First-principles data

Formula; Space group; Functional; Remark; Result; observed
ZnMn3O4; #215; r²SCAN+U; -; "maximum local moment m_max 4.02 μ_B; μ_0M_s 0.00 T; energy of the lowest non-ferromagnetic order relative to the ferromagnetic state -131 meV per magnetic atom"; -
orthorhombic MnP; #62; DFT (PBE); -; "maximum local moment m_max 1.41 μ_B; μ_0M_s 0.68 T; Fermi-level spin polarization magnitude 55 %; energy of the lowest non-ferromagnetic order relative to the ferromagnetic state 16 meV per magnetic atom"; ordered moment = 1.3 μB (for Mn), saturation moment per atom = 0.65 μB (single crystal, 0 K)
Cd2FeOCl5; #12; r²SCAN+U; -; "maximum local moment m_max 3.57 μ_B; μ_0M_s 0.00 T; energy of the lowest non-ferromagnetic order relative to the ferromagnetic state -291 meV per magnetic atom"; -
U2O2Cl5; #63; DFT (r2SCAN); -; "maximum local moment m_max 1.58 μ_B; μ_0M_s 0.14 T; energy of the lowest non-ferromagnetic order relative to the ferromagnetic state 9 meV per magnetic atom"; -
NaCrTiO4; #13; DFT (r2SCAN); -; "maximum local moment m_max 2.35 μ_B; μ_0M_s 0.00 T; energy of the lowest non-ferromagnetic order relative to the ferromagnetic state -17 meV per magnetic atom"; -
FeGa2; #131; DFT (r2SCAN); -; "maximum local moment m_max 2.56 μ_B; μ_0M_s 0.03 T; Fermi-level spin polarization magnitude 71 %; energy of the lowest non-ferromagnetic order relative to the ferromagnetic state -166.3 meV per magnetic atom"; -
CrGe3O8; #65; DFT (r2SCAN); -; "maximum local moment m_max 1.70 μ_B; μ_0M_s 0.00 T; energy of the lowest non-ferromagnetic order relative to the ferromagnetic state -7 meV per magnetic atom"; -
Ca2ReTcO6; #14; DFT (r2SCAN); -; "maximum local moment m_max 1.46 μ_B; μ_0M_s 0.00 T"; -
YCrOTe2; #12; DFT (r2SCAN); -; "maximum local moment m_max 3.19 μ_B; μ_0M_s 0.34 T; Fermi-level spin polarization magnitude 68 %; energy of the lowest non-ferromagnetic order relative to the ferromagnetic state 15 meV per magnetic atom"; -
Ti3Te4; #164; r²SCAN+D4; -; "maximum local moment m_max 1.12 μ_B; μ_0M_s 0.00 T; Fermi-level spin polarization magnitude 0.0 %; energy of the lowest non-ferromagnetic order relative to the ferromagnetic state -1 meV per magnetic atom"; -
Fe3CoB2; #42; DFT (PBE); -; "maximum local moment m_max 1.93 μ_B; μ_0M_s 1.40 T; Fermi-level spin polarization magnitude 17 %; energy of the lowest non-ferromagnetic order relative to the ferromagnetic state 86 meV per magnetic atom"; -
Mn2CrTaO6; #146; DFT (r2SCAN); -; "maximum local moment m_max 4.08 μ_B; μ_0M_s 0.00 T; energy of the lowest non-ferromagnetic order relative to the ferromagnetic state -48 meV per magnetic atom"; -
GdAg2Si2; #139; DFT (r2SCAN); -; "maximum local moment m_max 7.10 μ_B; μ_0M_s 0.00 T; Fermi-level spin polarization magnitude 0.0 %; energy of the lowest non-ferromagnetic order relative to the ferromagnetic state -7 meV per magnetic atom"; -
Gd6Ag2Au; #189; DFT (r2SCAN); -; "maximum local moment m_max 7.62 μ_B; μ_0M_s 2.32 T; Fermi-level spin polarization magnitude 54 %; energy of the lowest non-ferromagnetic order relative to the ferromagnetic state 80 meV per magnetic atom"; -
Co4Ga3Ge; #146; DFT (r2SCAN); -; "maximum local moment m_max 0.98 μ_B; μ_0M_s 0.38 T; Fermi-level spin polarization magnitude 72 %"; -
olivine-type NaMnPO4; -; hybrid DFT (HSE06); -; "maximum local moment m_max 4.23 μ_B; μ_0M_s 0.00 T; energy of the lowest non-ferromagnetic order relative to the ferromagnetic state -12 meV per magnetic atom"; -
CsNiCl3; #194; r²SCAN+U; -; "maximum local moment m_max 1.68 μ_B; μ_0M_s 0.00 T; energy of the lowest non-ferromagnetic order relative to the ferromagnetic state -3 meV per magnetic atom"; ordered moment = 1.1 μB (for Ni, neutron diffraction)
MoBr3; P63/mcm; r²SCAN+rVV10; -; "maximum local moment m_max 1.96 μ_B; μ_0M_s 0.00 T; energy of the lowest non-ferromagnetic order relative to the ferromagnetic state -155.6 meV per magnetic atom"; -
LiCrVF6; #163; r²SCAN+U; -; "maximum local moment m_max 2.48 μ_B; μ_0M_s 0.72 T; energy of the lowest non-ferromagnetic order relative to the ferromagnetic state 6 meV per magnetic atom"; -
MgMn2Ru; #216; DFT (r2SCAN); -; "maximum local moment m_max 3.88 μ_B; μ_0M_s 0.00 T; Fermi-level spin polarization magnitude 0.0 %; energy of the lowest non-ferromagnetic order relative to the ferromagnetic state -329 meV per magnetic atom"; -
CoPt; #141; DFT (PBE); -; "maximum local moment m_max 1.90 μ_B; μ_0M_s 0.96 T; Fermi-level spin polarization magnitude 68 %; energy of the lowest non-ferromagnetic order relative to the ferromagnetic state 115 meV per magnetic atom"; "CoPt (CuAuI type, P4/mmm): ordered moment = 1.6 μB (for Co, atomically ordered); CoPt (L1_0, P4/mmm): saturation magnetisation = 1.01 T (298 K)"
SrCa4La2Hg; #123; DFT (r2SCAN); -; "maximum local moment m_max 0.37 μ_B; μ_0M_s 0.09 T; Fermi-level spin polarization magnitude 22 %; energy of the lowest non-ferromagnetic order relative to the ferromagnetic state 10 meV per magnetic atom"; -
RhTeCl; #10; r²SCAN+rVV10; the magnetic order is undecided; "maximum local moment m_max 0.45 μ_B; μ_0M_s 0.05 T; Fermi-level spin polarization magnitude 75 %; energy of the lowest non-ferromagnetic order relative to the ferromagnetic state 2.5 meV per magnetic atom"; -
BiCrS3; #62; DFT (r2SCAN); the magnetic order is undecided; "maximum local moment m_max 2.77 μ_B; μ_0M_s 0.33 T; energy of the lowest non-ferromagnetic order relative to the ferromagnetic state 0.0 meV per magnetic atom"; -